Computed values

At the PBEsol level, a neutral S vacancy (site 1 of 3) in a sheet of Hf2ZrSeS5 (36-atom cell) shows a calculated widest gap in the density of states around E_F of 1.140 eV and a calculated HOMO-LUMO gap of 0.000 eV. At the PBEsol level, a (11-20) slab of GaAlN2 (No. 166) (slab thickness = 7.3 Å) shows a surface energy γ of 2.65 J m⁻². At the MACE-MPA-0 (machine-learned potential) level, Ga substituting for Ge in diamond-cubic Ge (Fd-3m) (1 in 32) shows a substitution energy E_sub of 0.05 eV. According to PBEsol, lanthanum yttrium oxide (No. 12) has an a-axis lattice constant of 13.44 angstrom, a b of 3.812 angstrom, a lattice parameter c of 6.499 angstrom, a volumetric mass density of 6.237 g/cm3, an average distance from each atom to its closest neighbor of 2.287 angstrom and a lattice angle β of the conventional cell of 118.1 °. At the vdW-DF-cx level, In4AlPAs4 (No. 8) shows a calculated energy band gap of 0.00 eV. According to PBE, a Cd_In center (3-fold site) in In2NAs (No. 160) (with 12.5% cadmium and -2% equibiaxial strain parallel to (0001) in the ordered crystal's frame) has a DOS near E_F (about ±0.4 eV) of 0.178 states/eV per atom. At the PBEsol level, the (0001) surface of ScZn3 (P63/mmc) (8.6 Å film) shows a surface energy γ of 1.25 J m⁻². According to PBEsol, scandium aluminate (No. 161) has a directional harmonic mean hole mass ⟨1/m_h*⟩⁻¹ of 1.074 mₑ, an arithmetic mean of the Voigt and Reuss shear moduli of 103.1 GPa, a Young's modulus E in the Hill approximation of 262.0 GPa, an elastic modulus C11 of 383.3 GPa and an elastic modulus C12 of 178.5 GPa. In the lab, ScAlO3 (perovskite, Pnma) shows a shear modulus of 140 GPa (isotropic aggregate value). At the r2SCAN level, O substituting for C in Hf5C2N3 (C2/m) (1 in 6) shows an a-axis lattice constant of 5.603 angstrom, a b of 3.236 angstrom, a lattice parameter c of 13.28 angstrom, an average distance from the impurity site to the 6 nearest atoms of 2.367 angstrom and a relative change in volume per atom of -0.422 %. According to LDA, a film with its surfaces parallel to the (001) planes of lead selenide (thickness t ≈ 9 Å) has an ionization energy of 4.77 eV. At the r2SCAN level, a (110) slab of alpha-tin (hydrogen-terminated film, 7.1 Å thick) shows an ionization energy of 4.77 eV. At the PBEsol level, the (10-10) surface of YLiSi (P-62m) (18.0 Å film) shows a workfunction of 2.98 eV. According to PBEsol, cesium silver bismuth bromide double perovskite has an a-axis lattice constant of 11.19 angstrom, a volumetric mass density of 5.038 g/cm3, an average distance from each atom to its closest neighbor of 3.002 angstrom and an average distance from Br to its 2 nearest neighbors of 2.797 angstrom. In experiments on Cs2AgBiBr6 (Fm-3m), a = 11.271 Å (double perovskite). According to PBEsol, a (110) slab of Ge3Sn (No. 12) (hydrogen-terminated film, 11.9 Å thick) has a z_max − z_min of the non-H nuclei in the slab of 12.09 angstrom and a minimum pair distance r_min (H atoms omitted) of 2.449 angstrom. At the PET-MAD-S 1.6+D3(BJ) (machine-learned potential) level, a (001) slab of PtPdSe2S2 (No. 14) (slab thickness = 5.6 Å) shows a surface energy γ of 0.67 J m⁻². According to PBEsol, nickel monosilicide (No. 59) has an a-axis lattice constant of 2.962 angstrom, a b of 3.257 angstrom, a lattice parameter c of 4.682 angstrom, a volumetric mass density of 6.380 g/cm3, an average distance from each atom to its closest neighbor of 2.338 angstrom and a shortest interatomic distance of 2.338 angstrom. When it is measured, a = 3.021 Å (synchrotron powder XRD, on the paper's own axes). When NiSi (B31 (MnP type), Pnma) is measured, the density is 5.86 g/cm³. According to r2SCAN+rVV10, a V_O^× center (site 5 of 10) in kyanite (Al2SiO5) (32-atom cell, μ_i = μ_i(pure element)) (remark: doubtful: it includes the strain energy of another functional's geometry) has a formation enthalpy of 7.62 eV. At the PBE level, a Ga_Sn center (site 1 of 2) in MgZnSn4O10 (No. 38) (substituted fraction x = 1/12) (remark: doubtful) shows a total magnetic moment per cell of 1 μB. At the BLYP level, TaNbN2 (No. 25) shows a calculated energy band gap of 0.00 eV. At the r2SCAN level, a Cd_Ag center in AgAl6 (No. 148) (substituted fraction x = 1/4) shows a DOS near E_F (about ±0.4 eV) of 0.361 states/eV per atom. At the r2SCAN level, Al3GaP3As (Amm2) shows a calculated energy band gap of 1.59 eV. At the LDA level, a Cl_O center (next to 1 Ti and 2 V) in TiVO4 (No. 31) (with 12.5% chlorine) shows a DOS near E_F (about ±0.4 eV) of 0.411 states/eV per atom, a degree of spin polarisation around E_F of 64.27 %, a total magnetic moment per cell of 2.938 μB and a maximum site-projected spin moment of 1.309 μB. At the LDA level, Sc2InAlGaN5 (C2/m) (remark: doubtful) shows a conduction-band effective mass of 0.38 mₑ. According to PBEsol, the (11-20) surface of PdAuCuSn2 (P3m1) (4.4 Å film) has a surface energy γ of 0.79 J m⁻².